DFT results

Formula	Space group	System	Functional	Remark	Result	measured
A15 V3As	Pm-3n	substitutional Zr on the vanadium site, site fraction 1/24	PET-OMat-S (machine-learned potential)	-	energy of substitution 1.01 eV	-
monoclinic Sn2GeSi11	Cm	substitutional In on the Sn site (site 1 of 2), site fraction 1/6	MACE-MPA-0 (machine-learned potential)	-	energy of substitution 0.38 eV	-
α-molybdenum(VI) oxide	-	substitutional Ge on the Mo site, with 12.5% germanium	rVV10	doubtful: the cell isn't fully relaxed	total spin magnetic moment of the cell 2 Bohr magnetons; largest local magnetic moment (spin contribution) 0.897 Bohr magnetons	-
orthorhombic Ga2Os	Fddd	(001) face, film 6.5 angstroms in thickness	HSE06 hybrid DFT	-	theoretical band-gap energy 0.00 eV	-
MgHgTe2	Pmn21	(100) surface, 6.9 Å film	HSE06 hybrid DFT	-	E_surf 0.25 J/m²	-
MgHfSn2	R-3m	(10-10) surface, 4.8 Å film	r2SCAN meta-GGA	-	theoretical band-gap energy 0.00 eV	-
orthorhombic AuSb	Pnma	(010) face, film 7.6 angstroms in thickness	HSE06 hybrid DFT	-	theoretical band-gap energy 0.00 eV	-
Ba2WO5	Pnma	-	HSE06 hybrid DFT	-	theoretical widest gap in the density of states around EF 4.273 eV; theoretical HOMO-LUMO energy gap ΔEHL 4.273 eV	band gap 3.9 eV (powder, UV-vis diffuse reflectance)
orthorhombic NiCoB	Fdd2	-	DFT (PBEsol)	-	heat of formation -0.24 eV/atom	-
orthorhombic In3Mg2Ca3	Immm	(010) face, film 7.4 angstroms in thickness	DFT (PBEsol)	doubtful	D(E) averaged from about 0.2 eV below to about 0.2 eV above EF 0.832 states/eV per atom	-
tetragonal Cu4PdCa2Ge3	P-4m2	neutral Ca vacancy, 30-atom supercell	mBEEF	-	D(E) averaged from about 0.4 eV below to about 0.4 eV above EF 0.407 states/eV per atom	-
tetragonal InLa2Ge2	P4/mbm	substitutional Pb on the In site, site fraction 1/6	r²SCAN+SOC	-	D(E) averaged from about 0.4 eV below to about 0.4 eV above EF 0.431 states/eV per atom	-
RhPt3Al4	R3	neutral Al vacancy (next to 6 Al, 6 Pt and 1 Rh), 32-atom cell, from the pure elements	SevenNet-0 (machine-learned potential)	-	defect formation energy 2.02 eV	-
Mg2Pt4AlGa3	Fmm2	-	r2SCAN meta-GGA	-	volume 16.7 A^3/atom	-
double perovskite Sr2AlTaO6	Fm-3m	Zn substituting for Ta, 1 in 4	DD-RSH-CAM	doubtful	total spin magnetic moment of the cell 3 Bohr magnetons	-
monoclinic AlGa2B3As6	Cm	neutral B self-interstitial, 48-site supercell, all Δμ = 0 relative to the elemental phases	PBEsol+D3(BJ)	doubtful: it includes the strain energy of another functional's geometry	defect formation energy 2.64 eV	-
NbNi2Si2	I4/mmm	-	PET-OMat-S (machine-learned potential)	-	compression modulus 190 GPa	-
hexagonal Sc8Te	P-62m	neutral Sc vacancy (11-fold site), 27-atom supercell, Sc-rich conditions	HSE06 hybrid DFT	doubtful: it includes the strain energy of another functional's geometry	defect formation energy 1.87 eV	-
monoclinic ordered ZrS1.25Se0.25Te0.5	Pm	substitutional As on the S site (site 5 of 5), site fraction 1/15	r²SCAN+D3(BJ)	doubtful	energy of substitution 2.30 eV	-
tetragonal SnCs2Cl3Br	I4mm	(100) face, film 13.7 angstroms in thickness	r2SCAN meta-GGA	-	E_surf 0.11 J/m²	-
LaZn2GaGe	Imm2	(100) surface, 8.5 Å film	r2SCAN meta-GGA	doubtful	D(E) averaged from about 0.2 eV below to about 0.2 eV above EF 0.441 states/eV per atom	-
Cd2Zn4S2TeSe3	Cm	-	PET-MAD-S 1.6 (machine-learned potential)	-	compression modulus 57 GPa	-
hexagonal Rh3W	P6_3/mmc	substitutional Sn on the W site, site fraction 1/6	DFT (PBEsol)	-	D(E) averaged from about 0.4 eV below to about 0.4 eV above EF 0.692 states/eV per atom	-
hexagonal GaMnLa3S7	P6_3	-	HSEsol	not the ground state	theoretical widest gap in the density of states around EF 2.609 eV; theoretical HOMO-LUMO energy gap ΔEHL 2.609 eV; largest local magnetic moment (spin contribution) 4.482 Bohr magnetons	-
tetragonal TaTi2Ge2	P4/mbm	-	PET-OMAD-S (machine-learned potential)	-	single-crystal elastic constant C44 97.56 GPa; Poisson's ratio (Voigt–Reuss–Hill average) 0.252; aggregate compressional wave velocity VP 5.518 km/s; shear sound speed (polycrystalline) 3.179 km/s; Debye temperature from elastic wave velocities 420.1 K	-
Ba2Sr2PBr5	Immm	-	optB88-vdW	doubtful	directionally averaged hole effective mass (harmonic mean) 0.915 m_0	-
tetragonal MnW4	I4/m	(100) face, film 6.9 angstroms in thickness	HISS	-	D(E) averaged from about 0.2 eV below to about 0.2 eV above EF 0.490 states/eV per atom; electron spin polarization in an energy window around EF 6.29 %; largest local magnetic moment (spin contribution) 4.228 Bohr magnetons	-
tetragonal Sn2InPt9	P4/mmm	substitutional Al on the Pt site (site 3 of 4), site fraction 1/36	DFT (PBEsol)	-	D(E) averaged from about 0.4 eV below to about 0.4 eV above EF 0.348 states/eV per atom	-
stannite copper cobalt tin selenide	-	-	SCAN+rVV10	-	largest local magnetic moment (spin contribution) 2.325 Bohr magnetons	-
cubic AlLa3O	Pm-3m	neutral La vacancy, 40-site supercell, all Δμ = 0 relative to the elemental phases	r²SCAN+SOC	doubtful	defect formation energy 1.68 eV	-
rhombohedral ordered Sc0.25In0.5Al0.25N	R3m	(11-20) face, film 4.7 angstroms in thickness	r2SCAN meta-GGA	-	E_surf 2.34 J/m²	-
orthorhombic In4Ag2AsPTe4	C222	-	LAK	doubtful: it includes the strain energy of another functional's geometry	heat of formation -0.41 eV/atom	-